Within PET-OMAD-S (machine-learned potential), ordered Mg0.5Zn0.5Sc (Fm-3m) is found to have an E_f of -0.17 eV per atom.
Within DFT-PBEsol, platinum digermanide (PtGe2) (Fm-3m) is found to have an E_f of -0.35 eV per atom.
Within PET-OMat-S (machine-learned potential), Pd3Se (Cmcm) is found to have an E_f of -0.16 eV per atom.
TaNb4ZrGe4 (P4/m) was studied in SevenNet-l3i5 (machine-learned potential), where its E_f equals -0.50 eV per atom.
Within PBEsol+D3, Mg2CdO3 (Cmc21) (remark: doubtful: it includes the strain energy of another functional's geometry) is found to have an E_f of -2.13 eV per atom.
Within DFT-PBEsol, Ni3CuCo6Ru6 (Fmm2) is found to have an E_f of 0.15 eV per atom.
Ni3Nb (P63/mmc) was studied in DFT-HSE06 (remark: doubtful: it includes the strain energy of another functional's geometry), where its E_f equals -0.21 eV per atom. As measured, Ni3Nb (Pmmn) has a formation enthalpy of -130 kJ/mol (give or take 0.049, by calorimetry).
GaHg2CsTe4 (I222) was studied in r2SCAN+D4+SOC (remark: doubtful: it includes the strain energy of another functional's geometry), where its E_f equals -0.52 eV per atom.
Within PET-MAD-S 1.6 (machine-learned potential), ordered Al2Se2.5S0.5 (Cm) is found to have an E_f of -1.05 eV per atom.
TaMoRu5Co (I4mm) was studied in DFT-r2SCAN, where its E_f equals -0.07 eV per atom.
Within DFT-r2SCAN, K3BP2 (C2/c) is found to have an E_f of -0.55 eV per atom.
IrRuO4 (I41md) was studied in r2SCAN+rVV10, where its E_f equals -1.12 eV per atom.
Al7Cu2Co5 (P4/mmm) was studied in DFT-r2SCAN, where its E_f equals -0.48 eV per atom.
Within DFT-PBEsol, ZnCaSr3Ba (I4/mmm) is found to have an E_f of -0.05 eV per atom.
VTi4Ge3 (I4/mcm) was studied in DFT-r2SCAN, where its E_f equals -0.70 eV per atom.
Within DFT-HSE06, Pt4Pd3Sb (I4/mmm) (remark: doubtful: it includes the strain energy of another functional's geometry) is found to have an E_f of -0.26 eV per atom.
Ga5Co4Rh (P4/mmm) was studied in DFT-HSE06 (remark: doubtful: it includes the strain energy of another functional's geometry), where its E_f equals -0.31 eV per atom.
Within r2SCAN+D3(BJ), andalusite (Al2SiO5) is found to have an E_f of -3.23 eV per atom. In the lab, it shows a formation enthalpy of -617 kcal/mol (andalusite, 298 K).
Within PET-OMat-S (machine-learned potential), Ba3SrPt3 (R-3) is found to have an E_f of -0.67 eV per atom.
ordered Cs0.5Rb0.5KPtTe2 (C2) was studied in DFT (LDA) (remark: doubtful: it includes the strain energy of another functional's geometry), where its E_f equals -0.79 eV per atom.
Ga4Cu4Ca3 (I-43m) was studied in MACE-MPA-0 (machine-learned potential), where its E_f equals -0.32 eV per atom.
Within DFT-HSE06, Al8NiCoPt2Ru4 (I4/mmm) (remark: doubtful: it includes the strain energy of another functional's geometry) is found to have an E_f of -1.00 eV per atom.
Within DFT-HSE06, hexagonal gallium(III) sulfide (P61) (remark: doubtful: it includes the strain energy of another functional's geometry) is found to have an E_f of -0.77 eV per atom. Experiment gives Ga2S3 (Cc) a formation enthalpy of -122.8 kcal/mol (298 K).
Within PET-OMAD-S (machine-learned potential), Ba4PI5 (C2/m) is found to have an E_f of -1.73 eV per atom.